Li2Ba2AsBi in P-6m2 | HSE06 | V/N: 30.1 Å³/atom
TiNi₅ intermetallic in Cmmm, #65, -1.5% equibiaxial strain in (001) | MEAM (force field) | V/N: 11.5 Å³/atom
Cr₂TaNbC₄ (chromium tantalum niobium carbide) in R3̄m, #166, ordered, space group R3̄m, 40% unlike pairs | PET-OMat-S (machine-learned potential) | V/N: 10.1 Å³/atom
Ti9Al3C2N in P-3m1, -2.4% biaxial strain in the (10-10) plane | PBEsol | V/N: 13.6 Å³/atom
Sr₂Sb₂O₇ in C2/m, #12 | PET-OMat-S (machine-learned potential) | V/N: 18.6 Å³/atom
Pb5HgS6 in C2/m | PBEsol | V/N: 24.8 Å³/atom
Hf₃ZrO₈ (hafnium zirconium oxide) in Amm2, #38, +1% equibiaxial strain in (001) | TM | V/N: 11.2 Å³/atom
Rn in Im3̄m, #229, external pressure of 6 GPa | PET-MAD-S 1.6+D3(BJ) (machine-learned potential) | V/N: 43.2 Å³/atom
Sc4CoRu3C8 in I-42m, at 6 GPa | r²SCAN | V/N: 10.9 Å³/atom
As₄GeS₈ in F4̄3m, #216, external pressure of 4.5 GPa | LDA | V/N: 19.8 Å³/atom
Cu in Fm3̄m, #225 | PET-OMat-S (machine-learned potential) | V/N: 11.8 Å³/atom; vs experiment: volume = 11.58 Å³/atom (diffraction)
Nb₂RuCo₃ intermetallic in R3̄m, #166 | MACE-MPA-0 (machine-learned potential) | V/N: 13.4 Å³/atom